Computed values

compound, symmetry, system, lab value, method, remark, result
WCu5(10-10) slab, No. 182, 7.7 Å slab, -, GGA-PBE, doubtful: it includes the strain energy of another functional's geometry, surface energy 2.00 J/m2
Hf2ZrTiWN5, Imm2, -, -, r²SCAN, -, density of states within about 0.4 eV of the Fermi level 0.389 states/eV per atom
Mg8SiGe3, No. 221, "In_Mg, 1 out of 16", -, GGA-PBE, -, lattice constant a 6.421 Å; mean distance from the doped site to its 4 nearest neighbours 2.820 Å; change in volume per atom 1.137 %
In4AlP2As3(100) slab, No. 119, 4.2 Å slab, -, vdW-DF-cx, -, ionization energy 5.21 eV
SbAsO4, -, "Cl_O (site 3 of 3) in a sheet, 1 out of 16", -, r²SCAN, doubtful, ionization energy 5.74 eV
Zr3NbC4, No. 166, "B_C (next to 6 Zr), 1 out of 16", -, r²SCAN, -, substitution energy 1.26 eV
Ta2W2S5Se3, No. 8, -, -, LAK, doubtful, density of states within about 0.4 eV of the Fermi level 0.407 states/eV per atom
vacancy-ordered double perovskite Rb2SnCl6, -, -, "formation enthalpy = -1529 kJ/mol (powder, 298 K, solution calorimetry)", GGA-PBEsol, -, formation energy -1.57 eV/atom
MgCd2O3(11-20) slab, No. 156, 8.7 Å slab, -, r²SCAN, -, surface energy 0.95 J/m2
Sc5AlN6(100) slab, No. 12, 20.1 Å slab, -, GGA-PBE, doubtful: the gap is so narrow that the bands may be crossed or inverted, computed band gap 0.09 eV
PdNi5(001) slab, No. 10, 12.2 Å slab, -, r²SCAN, -, work function 4.81 eV
FeCu3(110) slab, No. 123, 7.2 Å slab, -, EAM (force field), -, surface energy 1.55 J/m2
IrAgTe4(010) slab, No. 14, 6.6 Å slab, -, LDA, -, ionization energy 4.81 eV
LiF, No. 225, "H_F, 1 out of 27", undoped LiF (Fm-3m): band gap = 14.2 eV, HSE06@PBE, -, computed widest gap near the Fermi level 8.735 eV; computed gap between filled and empty levels 8.735 eV
Sn2CdSeTe2, P21/m, "(010) surface, 4.4 Å film", -, LDA, -, ionization energy 5.21 eV
C54 TiSi2, Fddd, "(001) surface, 4.3 Å film", TiSi2 (Fddd): work function = 3.95 eV, GGA-PBE, -, work function 3.94 eV
Ti2NbN3, I4/mmm, "(001) surface, 6.4 Å film", -, GGA-PBEsol, -, density of states within about 0.2 eV of the Fermi level 0.342 states/eV per atom
Heusler LiIrGa2(110) slab, -, 6.4 Å slab, -, GGA-PBEsol, -, density of states within about 0.2 eV of the Fermi level 0.438 states/eV per atom
antifluorite Li2S, Fm-3m, "(111) surface, 16.4 Å film", -, LDA, -, electron affinity 1.41 eV
PbCdSTe, No. 160, -, -, TPSS, -, computed widest gap near the Fermi level 0.403 eV; computed gap between filled and empty levels 0.403 eV
LiAg2Br3, No. 65, -, -, WC, without LO-TO splitting, highest zone-center phonon frequency 215 cm-1
orthorhombic Ta3N5, -, -, "formation enthalpy = -849.8 kJ/mol (powder, high-temperature oxide melt drop solution calorimetry)", RPBE, doubtful: it includes the strain energy of another functional's geometry, formation energy -0.89 eV/atom
CsCl-type YCu, -, -, "bulk modulus = 70.5 GPa (single crystal, from single-crystal elastic constants)", GGA-PBEsol, -, bulk modulus 79 GPa
Pb4S2SeTe(11-20) slab, No. 160, 11.0 Å slab, -, PET-OMAD-S (machine-learned potential), -, surface energy 0.46 J/m2